Relaxed structures from a DFT study of Mg on Y's site in Y2O3 (Ia-3)

They can include metastable forms and reference structures, such as a clean host or a free molecule. Learned potentials proposed many of the starting structures, and made any amorphous part.

A periodic cell (MgO96Y63, charge -1), relaxed in r2SCAN:
160
Lattice="-10.6087 -10.6087 0 -10.6087 0 -10.6087 0 -10.6087 -10.6087" pbc="T T T"
Y -21.171 -21.205 -21.178
O -12.087 -11.979 -20.174
O -14.868 -14.415 -19.838
O -17.293 -16.943 -19.722
Y -13.606 -15.917 -18.569
Y -12.911 -10.608 -18.565
Y -15.91 -13.261 -18.216
Y -10.57 -7.987 -18.222
O -17.292 -14.865 -17.406
O -14.535 -11.648 -17.405
O -9.187 -9.599 -17.445
O -16.946 -19.737 -17.298
O -14.868 -17.402 -17.291
O -11.657 -12.106 -17.294
O -19.714 -17.292 -16.961
O -14.419 -14.532 -16.957
O -12.087 -9.238 -16.956
Y -10.563 -10.62 -15.952
Y -7.941 -8.342 -15.964
Y -13.267 -18.222 -15.913
Y -15.914 -15.918 -15.915
Y -10.608 -15.909 -15.913
Y -18.565 -13.606 -15.913
Y -13.258 -12.91 -15.91
Y -15.912 -10.607 -15.91
Y -10.603 -5.312 -15.916
O -14.423 -19.839 -14.875
O -17.405 -17.296 -14.877
O -12.104 -14.534 -14.87
O -9.114 -11.994 -14.852
O -14.417 -9.232 -14.871
O -11.653 -17.405 -14.535
O -16.956 -14.416 -14.534
O -14.874 -12.099 -14.533
O -9.566 -9.124 -14.543
O -11.649 -6.799 -14.535
O -14.537 -16.956 -14.419
O -19.836 -14.869 -14.419
O -9.236 -14.873 -14.416
O -11.983 -11.65 -14.425
O -6.685 -9.575 -14.42
Y -15.92 -18.574 -13.616
Y -10.609 -13.258 -13.607
Y -18.212 -15.913 -13.261
Y -12.919 -15.913 -13.261
Y -13.607 -10.612 -13.252
Y -8.301 -10.607 -13.265
Y -2.998 -10.604 -13.269
Y -12.911 -5.304 -13.261
Y -10.609 -18.568 -12.915
Y -15.92 -13.252 -12.904
Y -5.298 -13.262 -12.917
Y -10.604 -7.961 -12.923
O -11.984 -20.176 -12.096
O -9.236 -16.953 -12.106
O -14.537 -14.87 -12.102
O -6.681 -11.653 -12.101
O -17.294 -11.642 -12.101
O -11.984 -9.567 -12.1
O -9.227 -6.348 -12.102
O -11.653 -14.42 -11.986
O -20.175 -12.093 -11.978
O -9.566 -12.103 -11.981
O -14.867 -9.109 -11.988
O -4.265 -9.118 -11.988
O -6.348 -6.801 -11.986
O -11.649 -3.809 -11.986
O -12.103 -17.292 -11.652
O -6.798 -14.532 -11.651
O -9.114 -9.229 -11.651
O -12.096 -6.681 -11.653
O -17.405 -14.53 -11.643
O -14.423 -11.987 -11.646
O -3.808 -11.985 -11.65
Y -7.947 -18.242 -10.59
Y -10.608 -15.916 -10.608
Y -13.267 -13.604 -10.608
Y -18.551 -12.876 -10.557
Y -7.954 -12.914 -10.609
Y -15.953 -10.596 -10.559
Y -10.608 -10.607 -10.608
Y -5.303 -10.61 -10.611
Y -13.266 -8.3 -10.607
Y -2.649 -8.306 -10.612
Y -7.956 -7.61 -10.608
Y -15.912 -5.309 -10.606
Y -10.603 -5.296 -10.606
Y -5.305 -5.299 -10.607
Y -13.251 -2.991 -10.602
O -9.117 -14.529 -9.569
O -12.097 -11.988 -9.566
O -6.797 -9.232 -9.567
O -14.419 -6.68 -9.571
O -3.81 -6.684 -9.565
O -9.106 -3.925 -9.559
O -17.433 -9.233 -9.549
O -9.566 -17.401 -9.231
O -14.869 -14.423 -9.231
O -16.951 -12.084 -9.219
O -6.344 -12.102 -9.228
O -11.645 -9.113 -9.23
O -1.048 -9.111 -9.227
O -9.566 -6.798 -9.23
O -11.986 -14.866 -9.112
O -9.226 -11.649 -9.113
O -14.52 -9.561 -9.113
O -3.926 -9.569 -9.116
O -6.683 -6.351 -9.115
O -11.979 -4.255 -9.115
O -9.188 -1.01 -9.075
Y -10.607 -13.259 -8.302
Y -15.951 -7.995 -8.293
Y -5.301 -7.956 -8.305
Y -10.572 -2.622 -8.299
Y -8.302 -15.912 -7.961
Mg -18.251 -10.618 -7.955
Y -12.915 -10.608 -7.956
Y -7.607 -10.608 -7.956
Y -8.302 -5.305 -7.951
Y -2.997 -5.3 -7.952
Y -10.607 -7.957 -7.61
Y -5.342 -2.613 -7.62
O -14.521 -11.657 -6.8
O -9.226 -9.568 -6.799
O -11.986 -6.351 -6.801
O -1.371 -6.353 -6.798
O -6.685 -4.272 -6.799
O -9.566 -14.419 -6.682
O -11.645 -12.103 -6.682
O -6.344 -9.115 -6.684
O -4.259 -6.802 -6.684
O -9.566 -3.815 -6.681
O -6.829 -1.371 -6.369
O -6.797 -11.985 -6.345
O -12.097 -9.229 -6.346
O -9.117 -6.688 -6.343
O -3.811 -3.927 -6.342
Y -5.344 -0.011 -5.353
Y -13.266 -12.917 -5.306
Y -10.608 -10.61 -5.304
Y -7.954 -8.303 -5.303
Y -2.642 -7.618 -5.311
Y -5.303 -5.299 -5.306
Y -7.947 -2.974 -5.324
O -9.114 -11.988 -4.262
O -6.798 -6.685 -4.261
O -1.487 -3.927 -4.26
O -9.566 -9.114 -3.931
O -6.344 -3.811 -3.925
O -4.259 -1.499 -3.925
O -11.984 -11.65 -3.812
O -6.681 -9.564 -3.811
O -3.918 -6.347 -3.813
Y -10.604 -13.256 -2.99
Y -5.298 -7.955 -2.995
Y -7.615 -5.304 -2.652
Y -8.301 -10.611 -2.647
O -3.918 -4.261 -1.492
O -6.344 -6.796 -1.38
O -9.115 -9.223 -1.061

A periodic cell (MgO96Y63, charge +1), relaxed in r2SCAN:
160
Lattice="-10.6087 -10.6087 0 -10.6087 0 -10.6087 0 -10.6087 -10.6087" pbc="T T T"
O -12.047 -11.978 -20.162
O -14.867 -14.421 -19.838
O -17.295 -16.958 -19.724
O -9.351 -11.12 -19.138
Y -13.62 -15.933 -18.566
Y -12.938 -10.608 -18.565
Y -10.663 -7.937 -18.291
Y -15.929 -13.266 -18.228
O -9.35 -10.099 -17.993
O -17.304 -14.884 -17.401
O -14.555 -11.654 -17.411
O -17.041 -19.769 -17.323
O -14.89 -17.428 -17.285
O -11.722 -12.136 -17.275
O -19.739 -17.431 -17.002
O -14.435 -14.546 -16.96
O -12.047 -9.239 -16.968
Y -13.261 -18.229 -15.914
Y -15.903 -15.91 -15.919
Y -10.608 -15.919 -15.9
Y -18.57 -13.614 -15.907
Y -13.3 -12.94 -15.901
Y -10.645 -10.697 -15.917
Y -7.854 -8.27 -15.883
Y -10.608 -5.326 -15.913
O -14.417 -19.842 -14.868
O -17.409 -17.297 -14.872
O -12.11 -14.537 -14.867
O -9.129 -11.993 -14.874
O -14.417 -9.234 -14.883
O -9.552 -9.127 -14.678
O -11.656 -17.409 -14.534
O -16.955 -14.428 -14.531
O -14.875 -12.097 -14.532
O -11.654 -6.804 -14.546
O -14.539 -16.955 -14.418
O -19.841 -14.885 -14.416
O -9.23 -14.869 -14.416
O -11.986 -11.651 -14.437
O -6.665 -9.554 -14.412
Y -15.888 -18.569 -13.591
Y -10.606 -13.277 -13.601
Y -18.217 -15.912 -13.26
Y -12.921 -15.913 -13.26
Y -13.61 -10.6 -13.256
Y -8.294 -10.618 -13.283
Y -3.001 -10.617 -13.265
Y -12.915 -5.304 -13.26
Y -10.606 -18.548 -12.92
Y -15.888 -13.257 -12.929
Y -5.302 -13.264 -12.917
Y -10.601 -7.957 -12.948
O -11.986 -20.174 -12.084
O -9.23 -16.957 -12.105
O -14.539 -14.87 -12.103
O -17.273 -11.663 -12.108
O -6.686 -11.65 -12.114
O -11.975 -9.556 -12.124
O -9.232 -6.333 -12.105
O -11.657 -14.416 -11.987
O -9.56 -12.1 -11.997
O -14.864 -9.114 -11.986
O -4.267 -9.12 -11.988
O -6.347 -6.788 -11.99
O -11.654 -3.804 -11.975
O -20.16 -12.09 -11.843
O -12.11 -17.288 -11.654
O -6.792 -14.536 -11.652
O -14.417 -11.983 -11.653
O -9.109 -9.219 -11.707
O -12.074 -6.678 -11.656
O -17.409 -14.529 -11.649
O -3.808 -11.983 -11.637
Y -10.646 -21.129 -10.605
Y -7.941 -18.247 -10.592
Y -10.608 -15.907 -10.621
Y -13.261 -13.596 -10.606
Y -18.463 -12.946 -10.638
Y -7.956 -12.921 -10.613
Y -15.924 -10.59 -10.585
Y -10.601 -10.608 -10.62
Y -5.318 -10.608 -10.608
Y -13.252 -8.297 -10.609
Y -2.691 -8.277 -10.62
Y -7.962 -7.602 -10.614
Y -15.913 -5.31 -10.61
Y -10.608 -5.282 -10.609
Y -5.294 -5.307 -10.602
Y -13.262 -2.988 -10.601
O -9.109 -14.542 -9.561
O -12.087 -11.985 -9.569
O -17.399 -9.245 -9.555
O -6.815 -9.223 -9.568
O -14.423 -6.692 -9.568
O -3.826 -6.671 -9.561
O -9.13 -3.786 -9.519
O -9.584 -17.408 -9.248
O -14.891 -14.398 -9.236
O -17.041 -12.057 -9.198
O -6.351 -12.101 -9.233
O -11.633 -9.11 -9.238
O -1.113 -9.082 -9.246
O -9.565 -6.753 -9.234
O -11.992 -14.867 -9.115
O -9.23 -11.652 -9.123
O -14.521 -9.569 -9.113
O -3.946 -9.563 -9.11
O -6.695 -6.333 -9.119
O -11.987 -4.253 -9.088
Y -10.604 -13.267 -8.3
Y -15.94 -7.986 -8.306
Y -5.321 -7.95 -8.294
Y -10.664 -2.671 -8.23
Y -8.305 -15.934 -7.966
Mg -17.95 -10.609 -7.956
Y -12.9 -10.608 -7.956
Y -7.62 -10.608 -7.956
Y -3.011 -5.284 -7.955
Y -8.305 -5.283 -7.946
Y -10.604 -7.95 -7.612
Y -5.331 -2.623 -7.606
O -14.521 -11.648 -6.799
O -9.23 -9.565 -6.79
O -1.378 -6.356 -6.824
O -11.992 -6.35 -6.797
O -6.687 -4.259 -6.796
O -9.565 -14.464 -6.678
O -11.633 -12.107 -6.674
O -6.351 -9.116 -6.679
O -4.258 -6.796 -6.683
O -9.584 -3.809 -6.665
O -9.109 -6.675 -6.351
O -6.79 -1.363 -6.358
O -6.815 -11.994 -6.345
O -12.087 -9.232 -6.343
O -3.814 -3.916 -6.345
Y -13.252 -12.92 -5.304
Y -10.601 -10.609 -5.292
Y -5.319 -10.609 -5.304
Y -7.956 -8.296 -5.299
Y -2.653 -7.621 -5.31
Y -5.304 -5.298 -5.302
Y -7.941 -2.97 -5.321
Y -5.316 -0.018 -5.327
O -6.792 -6.682 -4.26
O -1.465 -3.93 -4.256
O -9.109 -11.997 -4.206
O -9.56 -9.117 -3.915
O -6.347 -3.803 -3.928
O -4.255 -1.494 -3.926
O -11.974 -11.661 -3.788
O -6.686 -9.566 -3.798
O -3.915 -6.35 -3.816
Y -10.601 -13.261 -2.965
Y -5.302 -7.953 -2.995
Y -7.612 -5.304 -2.652
Y -8.294 -10.599 -2.63
O -3.916 -4.259 -1.488
O -6.347 -6.805 -1.375
O -9.13 -9.224 -1.038

A periodic cell (MgO48Y31, charge +1), relaxed in r2SCAN with forces of up to 0.24 eV/Å left:
80
Lattice="0 0 -10.6087 0 10.6087 0 10.6087 0 0" pbc="T T T"
Y 7.918 2.323 -10.607
Y 2.66 2.977 -10.583
O 6.792 3.939 -9.562
O 1.427 6.684 -9.589
O 9.314 9.233 -9.569
O 3.799 1.367 -9.505
O 9.561 1.502 -9.266
O 1.039 3.811 -9.235
O 6.285 6.886 -9.238
O 3.823 9.032 -9.163
O 6.672 1.009 -9.138
O 3.925 4.27 -9.113
O 9.2 6.361 -9.081
O 2.353 9.431 -8.913
Y 5.285 2.633 -8.293
Y 10.589 7.851 -8.27
Y 2.305 5.293 -7.957
Y 8.324 10.601 -7.974
Y 7.572 5.311 -7.936
Mg 3.078 0.248 -7.715
Y 0.017 2.641 -7.62
Y 5.254 7.962 -7.538
O 1.408 1.003 -6.864
O 9.219 4.269 -6.814
O 3.903 6.346 -6.787
O 6.691 9.569 -6.826
O 4.271 1.519 -6.659
O 6.342 3.818 -6.683
O 1.037 6.773 -6.681
O 9.58 9.095 -6.708
O 9.121 1.366 -6.376
O 1.489 3.916 -6.356
O 6.748 6.708 -6.347
O 3.833 9.265 -6.32
Y 5.295 0.009 -5.323
Y 2.648 2.299 -5.322
Y 7.952 2.993 -5.319
Y 5.285 5.298 -5.301
Y 10.605 5.293 -5.306
Y 2.654 7.646 -5.313
Y 7.951 8.316 -5.315
Y 0.028 10.601 -5.342
O 6.804 1.385 -4.25
O 3.801 3.911 -4.27
O 9.102 6.689 -4.277
O 1.478 9.23 -4.243
O 1.035 1.492 -3.948
O 9.556 3.816 -3.939
O 4.252 6.8 -3.931
O 6.352 9.118 -3.922
O 3.921 1.038 -3.801
O 6.673 4.267 -3.814
O 1.366 6.354 -3.806
O 9.217 9.582 -3.829
Y 5.296 2.654 -3.009
Y 10.574 7.956 -3.021
Y 2.307 0.011 -2.679
Y 2.985 5.272 -2.683
Y 8.285 5.312 -2.664
Y 7.585 10.604 -2.67
Y 0 2.682 -2.345
Y 5.319 7.948 -2.325
O 9.216 1.048 -1.505
O 1.36 4.265 -1.494
O 6.697 6.366 -1.473
O 3.902 9.524 -1.489
O 6.295 1.477 -1.359
O 4.257 3.795 -1.373
O 9.559 6.799 -1.372
O 0.983 9.137 -1.357
O 1.49 1.39 -1.069
O 9.091 3.915 -1.062
O 3.822 6.638 -1.087
O 6.774 9.254 -0.991
Y 2.569 8.156 -0.198
Y 10.556 0.106 -0.113
Y 5.229 0.069 -0.017
Y 5.302 5.296 -0.001
Y 10.571 5.265 -0.006
Y 7.96 7.64 0.001

A periodic cell (MgO48Y31, charge +1), relaxed in r2SCAN with forces of up to 0.36 eV/Å left:
80
Lattice="0 0 -10.6087 0 10.6087 0 10.6087 0 0" pbc="T T T"
Y 10.602 0.017 -10.607
Y 5.29 0.068 -10.555
Y 7.952 2.313 -10.593
Y 2.64 2.993 -10.591
Y 5.304 5.291 -10.603
Y 10.607 5.304 -10.595
Y 2.568 8.324 -10.58
O 6.787 3.914 -9.554
O 9.114 9.233 -9.556
O 3.744 1.36 -9.532
O 1.481 6.695 -9.548
O 9.55 1.497 -9.222
O 1.044 3.821 -9.217
O 6.366 6.785 -9.232
O 1.379 9.642 -9.153
O 6.671 1.038 -9.076
O 3.925 4.271 -9.097
O 9.238 6.357 -9.102
O 4.201 9.052 -8.998
Y 5.258 2.625 -8.265
Y 0.023 7.996 -8.293
Mg 2.707 0.292 -8.125
Y 7.648 5.248 -7.961
Y 2.31 5.305 -7.953
Y 8.307 10.601 -7.946
Y 0.015 2.636 -7.611
Y 5.458 7.816 -7.573
O 3.752 9.306 -7.546
O 1.389 1.044 -6.83
O 9.238 4.234 -6.79
O 6.681 9.524 -6.763
O 6.351 3.788 -6.662
O 3.95 6.376 -6.745
O 1.033 6.779 -6.673
O 9.568 9.109 -6.665
O 4.259 1.494 -6.638
O 9.119 1.362 -6.329
O 1.507 3.928 -6.34
O 6.859 6.623 -6.31
Y 5.399 0.116 -5.326
Y 2.658 2.285 -5.322
Y 7.976 2.995 -5.292
Y 5.319 5.267 -5.262
Y 10.592 5.276 -5.31
Y 2.589 7.504 -5.273
Y 7.979 8.297 -5.266
Y 0.036 10.607 -5.33
O 6.799 1.37 -4.262
O 1.609 9.226 -4.326
O 3.813 3.912 -4.233
O 9.133 6.675 -4.241
O 1.058 1.465 -3.919
O 9.569 3.809 -3.918
O 4.254 6.813 -3.915
O 6.315 9.135 -3.925
O 3.961 0.995 -3.809
O 6.687 4.237 -3.778
O 1.401 6.342 -3.838
O 9.252 9.561 -3.792
Y 5.292 2.653 -2.971
Y 0.002 7.952 -2.996
Y 2.327 0.006 -2.636
Y 3.01 5.299 -2.615
Y 8.302 5.301 -2.633
Y 7.609 10.592 -2.618
Y 0.001 2.648 -2.306
Y 5.284 7.974 -2.268
O 9.207 1.057 -1.495
O 1.376 4.272 -1.491
O 6.678 6.362 -1.49
O 4.259 3.805 -1.361
O 9.582 6.809 -1.38
O 1.039 9.115 -1.401
O 3.913 9.571 -1.357
O 6.313 1.472 -1.345
O 1.489 1.385 -1.053
O 9.114 3.929 -1.025
O 3.802 6.698 -1.006
O 6.77 9.242 -0.997
Y 7.977 7.613 0.001

A periodic cell (MgO48Y31, charge +1), relaxed in HSE06 with forces of up to 0.46 eV/Å left:
80
Lattice="0 0 -10.6087 0 10.6087 0 10.6087 0 0" pbc="T T T"
Y 5.286 0.018 -10.585
Y 2.671 2.983 -10.599
Y 5.322 5.294 -10.603
Y 7.962 7.625 -10.602
O 3.825 1.381 -9.568
O 6.782 3.928 -9.562
O 9.195 9.238 -9.554
O 1.488 6.817 -9.514
O 9.514 1.534 -9.256
O 1.034 3.859 -9.249
O 6.339 6.813 -9.234
O 4.175 9.156 -9.208
O 6.684 1.042 -9.11
O 3.913 4.273 -9.124
O 9.229 6.358 -9.092
O 1.255 10.105 -8.525
Y 5.267 2.629 -8.302
Y 10.558 7.923 -8.226
Y 8.308 0 -7.956
Y 2.306 5.304 -7.956
Y 7.585 5.305 -7.956
Mg 3.273 10.608 -7.956
Y 10.558 2.685 -7.685
Y 5.267 7.98 -7.61
O 1.256 0.501 -7.388
O 9.229 4.25 -6.82
O 3.914 6.336 -6.788
O 6.684 9.568 -6.801
O 4.176 1.453 -6.704
O 6.339 3.796 -6.678
O 1.034 6.749 -6.662
O 9.514 9.075 -6.655
O 9.195 1.371 -6.358
O 1.488 3.791 -6.397
O 6.782 6.682 -6.35
O 3.825 9.228 -6.344
Y 2.763 2.349 -5.258
Y 7.961 2.984 -5.31
Y 0.005 5.279 -5.288
Y 5.322 5.314 -5.308
Y 2.671 7.625 -5.313
Y 7.929 8.277 -5.292
Y 10.581 10.516 -5.292
Y 5.286 10.591 -5.327
O 6.807 1.375 -4.269
O 3.826 3.921 -4.258
O 9.142 6.676 -4.251
O 1.487 9.212 -4.208
O 1.074 1.475 -4.056
O 9.564 3.806 -3.934
O 4.268 6.792 -3.922
O 6.357 9.123 -3.921
O 3.945 1.059 -3.793
O 6.697 4.258 -3.817
O 1.384 6.335 -3.806
O 9.248 9.556 -3.81
Y 5.341 2.652 -2.981
Y 0.013 7.938 -2.966
Y 2.328 0 -2.652
Y 7.607 0 -2.651
Y 3.01 5.304 -2.651
Y 8.305 5.305 -2.651
Y 0.012 2.671 -2.337
Y 5.341 7.956 -2.322
O 9.248 1.053 -1.493
O 1.384 4.273 -1.497
O 6.697 6.351 -1.486
O 3.945 9.55 -1.51
O 6.357 1.486 -1.381
O 4.268 3.817 -1.381
O 9.564 6.803 -1.369
O 1.073 9.134 -1.247
O 1.486 1.397 -1.095
O 9.142 3.932 -1.052
O 3.825 6.687 -1.045
O 6.807 9.233 -1.034
Y 10.581 0.094 -0.011
Y 7.929 2.332 -0.011
Y 0.006 5.33 -0.014
Y 2.763 8.259 -0.045

A periodic cell (MgO48Y31, charge -1), relaxed in HSE06:
80
Lattice="0 0 -10.6087 0 10.6087 0 10.6087 0 0" pbc="T T T"
Y 0.04 0.012 -10.575
Y 5.264 0.01 -10.566
Y 2.66 2.982 -10.596
Y 5.3 5.304 -10.605
Y 7.954 7.618 -10.603
Y 2.664 8.339 -10.566
O 3.798 1.387 -9.57
O 6.792 3.924 -9.57
O 1.494 6.69 -9.564
O 9.132 9.236 -9.567
O 9.562 1.497 -9.228
O 1.04 3.816 -9.233
O 6.345 6.799 -9.231
O 4.264 9.132 -9.221
O 6.69 1.044 -9.115
O 3.916 4.267 -9.117
O 9.233 6.357 -9.117
O 1.416 9.592 -9.088
Y 5.266 2.616 -8.302
Y 0.03 7.985 -8.305
Y 8.306 -0.001 -7.959
Y 2.3 5.305 -7.959
Y 7.603 5.306 -7.959
Mg 2.97 10.599 -7.957
Y 0.032 2.623 -7.613
Y 5.266 7.995 -7.617
O 1.416 1.016 -6.828
O 9.232 4.252 -6.802
O 3.916 6.344 -6.801
O 6.689 9.564 -6.802
O 4.271 1.484 -6.692
O 6.348 3.813 -6.688
O 1.04 6.793 -6.685
O 9.562 9.112 -6.689
O 9.132 1.372 -6.351
O 1.495 3.919 -6.354
O 3.789 9.227 -6.355
O 6.79 6.686 -6.348
Y 2.664 2.269 -5.353
Y 5.264 10.601 -5.351
Y 7.955 2.991 -5.316
Y 0.001 5.3 -5.309
Y 5.298 5.304 -5.314
Y 2.659 7.628 -5.321
Y 7.949 8.308 -5.307
Y 0.039 10.598 -5.341
O 6.79 1.379 -4.269
O 3.811 3.919 -4.269
O 9.116 6.684 -4.261
O 1.49 9.221 -4.246
O 1.04 1.484 -3.94
O 9.559 3.811 -3.929
O 4.258 6.797 -3.926
O 6.343 9.113 -3.927
O 3.917 1.036 -3.82
O 6.684 4.259 -3.818
O 1.373 6.346 -3.812
O 9.23 9.565 -3.821
Y 5.298 2.643 -3.011
Y 0 7.964 -2.996
Y 2.301 0.001 -2.654
Y 7.6 0 -2.655
Y 2.998 5.304 -2.655
Y 8.3 5.304 -2.654
Y -0.001 2.646 -2.313
Y 5.297 7.966 -2.298
O 9.229 1.044 -1.488
O 1.373 4.262 -1.498
O 6.684 6.35 -1.492
O 3.917 9.573 -1.488
O 6.344 1.495 -1.383
O 4.258 3.812 -1.385
O 9.559 6.797 -1.38
O 1.04 9.126 -1.367
O 1.489 1.388 -1.062
O 9.116 3.925 -1.047
O 3.81 6.69 -1.039
O 6.79 9.229 -1.043
Y 7.949 2.301 -0.002
Y 0.002 5.308 0

A periodic cell (MgO48Y31, net moment 1 μB), relaxed in HSE06 with forces of up to 0.15 eV/Å left:
80
Lattice="0 0 -10.6087 0 10.6087 0 10.6087 0 0" pbc="T T T"
Y 0.048 0.033 -10.574
Y 7.964 2.313 -10.602
Y 2.649 2.969 -10.587
Y 5.294 5.297 -10.605
Y 10.597 5.303 -10.602
Y 7.963 7.633 -10.603
O 6.789 3.933 -9.562
O 1.481 6.685 -9.573
O 9.173 9.243 -9.564
O 3.775 1.287 -9.517
O 4.405 8.926 -9.34
O 9.565 1.499 -9.224
O 1.041 3.814 -9.228
O 6.316 6.834 -9.221
O 6.683 1.041 -9.131
O 3.917 4.232 -9.113
O 9.22 6.37 -9.108
O 1.533 9.591 -9.092
Y 5.269 2.608 -8.281
Y 0.046 7.986 -8.299
Y 8.308 0 -7.959
Y 2.301 5.297 -7.957
Y 7.61 5.295 -7.951
Mg 2.862 0.145 -7.846
Y 0.009 2.646 -7.606
Y 5.329 7.922 -7.515
O 1.38 1.049 -6.808
O 9.22 4.262 -6.795
O 3.922 6.328 -6.779
O 6.694 9.562 -6.788
O 4.23 1.503 -6.676
O 6.34 3.805 -6.681
O 1.047 6.793 -6.689
O 9.569 9.119 -6.69
O 3.77 9.255 -6.507
O 9.116 1.378 -6.351
O 1.484 3.932 -6.35
O 6.802 6.671 -6.326
Y 5.26 0.013 -5.36
Y 0.02 0.003 -5.331
Y 2.642 2.296 -5.327
Y 7.952 2.996 -5.306
Y 5.296 5.289 -5.29
Y 10.605 5.308 -5.305
Y 2.647 7.635 -5.335
Y 7.961 8.317 -5.294
O 6.775 1.38 -4.276
O 3.806 3.923 -4.253
O 9.116 6.69 -4.256
O 1.496 9.231 -4.262
O 1.032 1.489 -3.93
O 9.557 3.821 -3.923
O 4.252 6.811 -3.933
O 6.332 9.125 -3.932
O 3.914 1.033 -3.823
O 6.678 4.257 -3.805
O 1.376 6.359 -3.821
O 9.226 9.571 -3.822
Y 5.29 2.65 -3.014
Y 10.599 7.961 -3.006
Y 2.297 0.01 -2.665
Y 7.608 0.007 -2.668
Y 2.983 5.303 -2.654
Y 8.295 5.312 -2.648
Y 10.606 2.656 -2.309
Y 5.297 7.968 -2.303
O 9.233 1.045 -1.477
O 1.375 4.262 -1.48
O 6.681 6.361 -1.477
O 3.908 9.573 -1.477
O 6.35 1.511 -1.391
O 4.252 3.802 -1.37
O 9.56 6.802 -1.377
O 1.017 9.132 -1.381
O 1.495 1.389 -1.062
O 9.113 3.93 -1.045
O 3.805 6.685 -1.048
O 6.784 9.249 -1.039
Y 5.297 0.084 -0.043
Y 2.582 8.294 -0.049

A periodic cell (MgO48Y31, charge +3), relaxed in HSE06 with forces of up to 0.16 eV/Å left:
80
Lattice="0 0 -10.6087 0 10.6087 0 10.6087 0 0" pbc="T T T"
Y 2.665 2.982 -10.601
O 6.774 3.922 -9.558
O 3.828 1.355 -9.521
O 1.458 6.834 -9.498
O 9.274 9.221 -9.521
O 9.542 1.51 -9.274
O 1.041 3.882 -9.259
O 6.326 6.821 -9.238
O 4.141 9.146 -9.213
O 6.688 1.038 -9.11
O 3.915 4.265 -9.128
O 9.194 6.311 -9.098
O 1.292 10.137 -8.456
Y 5.285 2.658 -8.303
Y 10.481 7.792 -8.194
Mg 3.548 0.006 -7.958
Y 8.322 0.002 -7.951
Y 2.32 5.307 -7.955
Y 7.549 5.301 -7.955
Y 10.481 2.815 -7.721
Y 5.284 7.951 -7.605
O 1.304 0.436 -7.544
O 9.196 4.292 -6.804
O 3.915 6.352 -6.783
O 6.686 9.571 -6.802
O 4.144 1.47 -6.694
O 6.328 3.791 -6.667
O 1.039 6.727 -6.648
O 9.542 9.094 -6.638
O 9.279 1.383 -6.384
O 1.461 3.77 -6.418
O 6.774 6.691 -6.354
O 3.813 9.271 -6.394
Y 7.956 2.993 -5.294
Y 0.015 5.28 -5.254
Y 5.317 5.328 -5.29
Y 2.658 7.627 -5.306
Y 7.924 8.27 -5.286
Y 5.307 10.591 -5.292
Y 2.749 2.386 -5.216
Y 10.515 10.509 -5.17
O 6.815 1.369 -4.287
O 3.83 3.938 -4.252
O 9.143 6.677 -4.253
O 1.481 9.223 -4.215
O 1.072 1.476 -4.036
O 9.56 3.801 -3.933
O 4.262 6.808 -3.924
O 6.344 9.126 -3.92
O 3.954 1.064 -3.793
O 6.7 4.253 -3.821
O 1.39 6.343 -3.801
O 9.223 9.545 -3.769
Y 5.335 2.663 -2.976
Y 0.012 7.92 -2.959
Y 7.579 -0.001 -2.651
Y 3.01 5.302 -2.653
Y 8.299 5.306 -2.652
Y 2.341 0.003 -2.649
Y 0.021 2.69 -2.342
Y 5.336 7.944 -2.325
O 9.223 1.067 -1.534
O 1.391 4.27 -1.497
O 6.7 6.354 -1.476
O 3.951 9.54 -1.509
O 6.351 1.486 -1.38
O 4.264 3.806 -1.376
O 9.56 6.803 -1.367
O 1.074 9.129 -1.268
O 1.478 1.385 -1.077
O 9.144 3.931 -1.054
O 3.824 6.675 -1.052
O 6.818 9.238 -1.014
Y 10.515 0.09 -0.132
Y 2.744 8.227 -0.079
Y 5.301 0.025 -0.011
Y 7.929 2.343 -0.014
Y 0.012 5.325 -0.041
Y 5.311 5.287 -0.007
Y 7.954 7.609 -0.011

A periodic cell (MgO48Y31, charge +3, net moment 2 μB), relaxed in HSE06 with forces of up to 0.40 eV/Å left:
80
Lattice="0 0 -10.6087 0 10.6087 0 10.6087 0 0" pbc="T T T"
Y 2.654 2.99 -10.596
O 3.833 1.385 -9.571
O 6.772 3.916 -9.561
O 1.467 6.841 -9.49
O 9.236 9.221 -9.537
O 9.563 1.507 -9.265
O 1.039 3.893 -9.247
O 6.346 6.811 -9.241
O 4.189 9.164 -9.182
O 6.697 1.041 -9.109
O 3.921 4.281 -9.108
O 9.203 6.319 -9.106
O 1.318 10.007 -8.399
Y 5.289 2.65 -8.308
Y 10.488 7.827 -8.198
Mg 3.445 0.084 -8.076
Y 8.332 0.004 -7.959
Y 2.31 5.322 -7.963
Y 7.57 5.289 -7.963
Y 10.496 2.797 -7.702
Y 5.364 7.944 -7.681
O 1.335 0.307 -7.454
O 9.204 4.282 -6.81
O 3.908 6.482 -6.797
O 6.654 9.571 -6.804
O 4.159 1.391 -6.698
O 6.315 3.798 -6.672
O 1.016 6.71 -6.638
O 9.517 9.089 -6.634
O 9.25 1.392 -6.375
O 1.476 3.766 -6.412
O 6.788 6.682 -6.369
O 3.645 9.327 -6.422
Y 5.385 0.051 -5.279
Y 7.958 3.001 -5.307
Y 5.321 5.335 -5.299
Y 10.601 5.264 -5.259
Y 2.586 7.561 -5.25
Y 7.929 8.262 -5.285
Y 2.762 2.361 -5.234
Y 10.517 10.524 -5.205
O 6.823 1.378 -4.282
O 3.826 3.938 -4.262
O 9.136 6.672 -4.245
O 1.495 9.222 -4.231
O 1.086 1.476 -4.046
O 9.55 3.794 -3.93
O 4.245 6.799 -3.92
O 6.344 9.131 -3.93
O 3.97 1.057 -3.797
O 6.688 4.269 -3.828
O 1.375 6.33 -3.792
O 9.231 9.546 -3.774
Y 5.336 2.674 -2.971
Y 0.003 7.93 -2.951
Y 2.34 0.005 -2.644
Y 3.011 5.296 -2.634
Y 8.297 5.3 -2.644
Y 7.593 10.604 -2.637
Y 0.022 2.681 -2.337
Y 5.331 7.955 -2.318
O 9.234 1.053 -1.521
O 1.387 4.27 -1.497
O 6.693 6.354 -1.484
O 3.949 9.549 -1.496
O 6.367 1.496 -1.385
O 4.262 3.813 -1.374
O 9.561 6.805 -1.372
O 1.081 9.125 -1.267
O 1.477 1.385 -1.077
O 9.148 3.929 -1.05
O 3.821 6.683 -1.037
O 6.818 9.236 -1.032
Y 10.522 0.078 -0.115
Y 5.315 0.025 -0.01
Y 7.94 2.339 -0.007
Y 0.009 5.33 -0.031
Y 5.316 5.286 -0.012
Y 7.972 7.621 -0.013
Y 2.758 8.251 -0.046
